DFT results

According to OFR2, CaInAlSe4 in I-4 (-1% biaxial strain in the (100) plane) (remark: doubtful) has a m_h* (harmonic average over directions) of 1.146 m₀.

At the HSE06 level, triclinic Pd2Si5GeP4 in P1 (-1.5% uniaxial strain along [010]) shows a unit cell dimension a of 4.882 Å, a cell parameter along the b axis of 5.461 Å, a c of 8.122 Å, a crystallographic density D_x of 4.445 g/cm3, an average nearest-neighbor distance of 2.289 Å and a minimum first-shell distance around Si of 2.230 Å.

At the GGA-PBEsol level, tetragonal Ti4CoPd in P4/mmm shows an enthalpy of formation of -0.38 eV per atom.

According to r²SCAN, monoclinic Ga2SSe2 in Cc has a S-wave velocity of the polycrystalline material of 2.302 km/s and an elastic Debye temperature θ_D of 261.7 K.

At the GGA-PBEsol level, orthorhombic AgTlMnTe2 in F222 shows a cell volume per atom of 26.7 Å^3/atom.

According to RS-DDH, tetragonal Rb2LiAuH6 in I4/mmm (+1% uniaxial strain along [100]) has a computed electronic band gap of 4.45 eV.

At the r2SCAN+D4 level, monoclinic C6FI2N3O6 in C2 (at 0.5 GPa) shows a computed electronic band gap of 2.06 eV.

According to r²SCAN, BaSrZr2O6 in R3m (at 10 GPa) has a cell volume per atom of 13.8 Å^3/atom.

At the vdW-DF-cx level, cubic MgCoIrSn in F-43m shows an electronic DOS in a window of about ±0.2 eV centered on the Fermi energy of 0.531 states/eV per atom, a mean Fermi velocity ⟨v_F⟩ of 3.413 10⁵ m/s, a spin polarization P close to the Fermi level of 28.84 % and a largest on-site spin moment of 0.238 μB.

At the rMS-RPBEl level, trigonal TiMn2Se6 in P-3m1 (at 2 GPa) shows an electronic DOS in a window of about ±0.2 eV centered on the Fermi energy of 0.309 states/eV per atom, a spin polarization P close to the Fermi level of 39.50 % and a largest on-site spin moment of 3.191 μB.

According to r²SCAN, rock-salt cadmium sulphide in Fm-3m (+3.6% biaxial strain in the (111) plane, other dimensions held) has a computed minimum vertical band gap of 1.659 eV. As measured, unstrained CdS (greenockite, P63mc) has a band gap of 2.4 eV.

At the r2SCAN+rVV10 level, trigonal GeBi4Se7 in P-3m1 shows a computed electronic band gap of 0.64 eV.

According to EAM (force field), Ti3Co2Cu in P4/mmm has a cell volume per atom of 14.4 Å^3/atom.

According to N12, monoclinic Ag4In3Sn3 in P2/c (remark: doubtful: it includes the strain energy of another functional's geometry) has an enthalpy of formation of 0.04 eV per atom.

At the HSE06 level, monoclinic In2Al2BP5 in Cm (-2.4% biaxial strain in the (010) plane) shows a computed minimum vertical band gap of 1.467 eV, a strain energy of 14.70 meV per atom and a ⟨σ_∥⟩ (tension positive) of -4.872 GPa.

According to vdW-DF-C09, trigonal ordered Mg0.5Zn0.5Se in P3m1 (+4.5% uniaxial strain along [0001], other dimensions held) has a m_h* (harmonic average over directions) of 0.376 m₀.

At the LDA level, monoclinic HfW2N3 in P2_1/m shows an electronic DOS in a window of about ±0.4 eV centered on the Fermi energy of 0.283 states/eV per atom.

At the r2SCAN+rVV10 level, orthorhombic TiMo2VTe8 in Pmm2 shows a crystallographic density D_x of 6.956 g/cm3, an average nearest-neighbor distance of 2.725 Å, a unit cell dimension a of 3.596 Å, a cell parameter along the b axis of 13.77 Å, a c of 6.324 Å and a mean bond length between the V site and its 6 nearest neighbours of 2.714 Å.

At the vdW-DF level, tetragonal MgTaOs2 in P4/mmm shows an electronic DOS in a window of about ±0.2 eV centered on the Fermi energy of 0.695 states/eV per atom and a mean Fermi velocity ⟨v_F⟩ of 4.196 10⁵ m/s.

At the r2SCAN+rVV10 level, orthorhombic Ni2AgSn in Ama2 (at 6 GPa) shows an electronic DOS in a window of about ±0.2 eV centered on the Fermi energy of 0.584 states/eV per atom.

At the PET-OMat-S+D3(BJ) (machine-learned potential) level, monoclinic C2H2N4O12 in P2_1/c (+1.2% biaxial strain in the (010) plane) shows a cell volume per atom of 12.2 Å^3/atom. When unstrained C2H2N4O12 (P21/c) is measured, the volume is 11.43 Å³/atom (173 K, diffraction).

According to HSE06, monoclinic BiInSb2Te6 in C2 (C2 order with 58% unlike pairs) (remark: doubtful: it includes the strain energy of another functional's geometry) has an energy relative to the Imm2 ordering with 67% unlike pairs of 1.686 meV per atom.

According to PET-OMat-S (machine-learned potential), orthorhombic Cr4Cu2CN in Pmm2 (-1.5% uniaxial strain along [001]) has a strain energy of 1.703 meV per atom and a uniaxial stress (tension positive) of -3.428 GPa.

At the GAM level, CeCo3B2 in P6/mmm (+3% biaxial strain in the (0001) plane) shows an electronic DOS in a window of about ±0.2 eV centered on the Fermi energy of 0.889 states/eV per atom, a strain energy of 17.26 meV per atom and a ⟨σ_∥⟩ (tension positive) of 8.230 GPa.

According to r²SCAN, rhombohedral bismuth oxyfluoride (BiOF) in R-3m (at 9 GPa) has a cell volume per atom of 14.3 Å^3/atom. Measurements on BiOF (P4/nmm) at ambient pressure find a volume of 14.66 Å³/atom (diffraction).

At the HSE06+D3 level, carbon tetrafluoride phase II (at 4 GPa) (remark: doubtful: two programs disagree under rVV10) shows a unit cell dimension a of 7.952 Å, a cell parameter along the b axis of 3.931 Å, a c of 7.963 Å and a relative volume change of -21.70 %. Experiment gives CF4 (C2/c) a = 8.435, b = 4.32, c = 8.48 Å (diffraction, on the paper's own axes).

According to HISS+SOC, monoclinic InSiGe2C3N in Pm (remark: without LO-TO splitting) has a highest-frequency Γ mode without LO–TO splitting of 840 cm^-1.

At the EAM (force field) level, tetragonal CoCu2 in I4/mmm shows a cell volume per atom of 11.6 Å^3/atom.

At the MACE-MPA-0 (machine-learned potential) level, Ti3Ru3Si2Ge in P-6 (remark: doubtful: it relaxed to a cell whose proportions differ from the given one's by over 8%) shows an elastic modulus C44 of 94.92 GPa, a polycrystalline Poisson's ratio ν (Hill average) of 0.323, a longitudinal acoustic velocity (polycrystalline average) of 6.432 km/s, a S-wave velocity of the polycrystalline material of 3.288 km/s and an elastic Debye temperature θ_D of 449.2 K.

At the DSH level, tetragonal carbon dioxide (CO2) in P4_2/mnm (at 4 GPa) shows a computed minimum vertical band gap of 12.26 eV.

At the evGW0@r2SCAN level, tetragonal Tl4CdHgSi2Te8 in P-42m shows a strong optical absorption onset E_onset at 10 μm⁻¹ of 2.056 eV, a 589 nm reflectivity of 36.00 %, a refractive index at 589 nm of 3.913, a refractive index at 193 nm of 1.536 and a k (193 nm) of 2.273.

At the GGA-PBEsol level, Mo4Ir in I4/m (remark: without LO-TO splitting) shows a highest-frequency Γ mode without LO–TO splitting of 235 cm^-1.